First-principles data

When Ga2Te5 (No. 87) is calculated with SevenNet-l3i5 (machine-learned potential), the atomic volume is 33.2 Å3/atom.
We ran MACE-MPA-0 (machine-learned potential) on ScCdGaC2 (No. 115) and found that its atomic volume is 15.9 Å3/atom.
When In4NP3 (No. 160) is calculated with SevenNet-l3i5 (machine-learned potential), the atomic volume is 23.4 Å3/atom.
When FeTeS (No. 31) is calculated with DFT-PBEsol, the atomic volume is 16.6 Å3/atom.
We ran DFT-PBE on AlB3P4 (P-43m) and found that its atomic volume is 14.0 Å3/atom.
We ran MACE-MPA-0 (machine-learned potential) on Ce3ZrO8 (Pm-3m) and found that its atomic volume is 13.0 Å3/atom.
In the lab, Ba3PbO (Pm-3m) shows a volume of 32.54 Å³/atom (diffraction). When inverse perovskite Ba3PbO is calculated with DFT (LDA), the atomic volume is 31.0 Å3/atom.
As measured, ZrCl2 (R3m) has a volume of 21.33 Å³/atom (diffraction). When 3R-ZrCl2 is calculated with PET-OMat-S+D3(BJ) (machine-learned potential), the atomic volume is 21.0 Å3/atom.
When CdHgTe2 (No. 156) is calculated with Stillinger-Weber (force field), the atomic volume is 33.8 Å3/atom.
When Cu (Fm-3m) is measured, the volume is 11.81 Å³/atom (diffraction). We ran DFT-PBEsol on hcp Cu (No. 194) and found that its atomic volume is 11.4 Å3/atom.
When HfSiSe (P4/nmm) is measured, the volume is 18.27 Å³/atom (diffraction). We ran CHGNet 0.3.0+D3(BJ) (machine-learned potential) on HfSiSe (No. 129) and found that its atomic volume is 19.0 Å3/atom.
We ran DFT-PBEsol on Ta5Nb (P2/m) and found that its atomic volume is 17.7 Å3/atom.
When LiI (Fm-3m) is measured, the volume is 27.00 Å³/atom (diffraction). We ran PET-OMAD-S (machine-learned potential) on cubic LiI and found that its atomic volume is 25.7 Å3/atom.
When Cd5AgIn2 (No. 139) is calculated with SevenNet-0 (machine-learned potential), the atomic volume is 23.0 Å3/atom.
In the lab, K2NiO2 (I4/mmm) shows a volume of 20.06 Å³/atom (diffraction). When K2NiO2 (No. 139) is calculated with DFT-PBE, the atomic volume is 20.7 Å3/atom.
When SiGe3 (Cmcm) is calculated with DFT-PBE, the atomic volume is 23.0 Å3/atom.
We ran DFT-PBE on Hg5Se2Te3 (No. 160) and found that its atomic volume is 34.3 Å3/atom.
In experiments on BaMgC2O6 (R-3m), the volume is 12.21 Å³/atom (diffraction). We ran DFT-r2SCAN on norsethite BaMgC2O6 (No. 166) and found that its atomic volume is 12.1 Å3/atom.
When Ti5CN4 (No. 71) is calculated with DFT-PBE, the atomic volume is 9.7 Å3/atom.
We ran BLYP on SnGeO4 (No. 47) and found that its atomic volume is 12.1 Å3/atom.
Experimentally, ZnTe (F-43m) has a volume of 28.08 Å³/atom (diffraction). We ran PBE+D3 on zinc-blende ZnTe and found that its atomic volume is 29.3 Å3/atom.
When zinc-blende SnC is calculated with PET-OMat-S (machine-learned potential), the atomic volume is 16.4 Å3/atom.
In experiments on YHg (Pm-3m), the volume is 24.96 Å³/atom (diffraction). When YHg (No. 221) is calculated with PET-OMat-S (machine-learned potential), the atomic volume is 25.8 Å3/atom.
When Hg3MgS3Se (No. 6) is calculated with DFT-r2SCAN, the atomic volume is 26.1 Å3/atom.
In the lab, CdCO3 (R-3c) shows a volume of 11.39 Å³/atom (diffraction). When otavite (CdCO3) (No. 167) is calculated with SevenNet-0 (machine-learned potential), the atomic volume is 12.0 Å3/atom.
We ran PET-OMat-S (machine-learned potential) on ZrTiSiGe (No. 11) and found that its atomic volume is 17.0 Å3/atom.
We ran DFT-PBE on Ti2NbVO8 (No. 71) and found that its atomic volume is 10.9 Å3/atom.
We ran DFT-PBE on CoPt2NiSi4 (No. 6) and found that its atomic volume is 13.7 Å3/atom.
When K3Na2Cl5 (No. 71) is calculated with MACE-MPA-0+D3(BJ) (machine-learned potential), the atomic volume is 27.2 Å3/atom.
When Nb3CN2 (No. 182) is calculated with DFT-PBE, the atomic volume is 11.0 Å3/atom.
When Cu2Se3S (No. 6) is calculated with DFT-PBE, the atomic volume is 19.2 Å3/atom.
When TaWSi4 (No. 65) is calculated with MACE-MPA-0 (machine-learned potential), the atomic volume is 13.9 Å3/atom.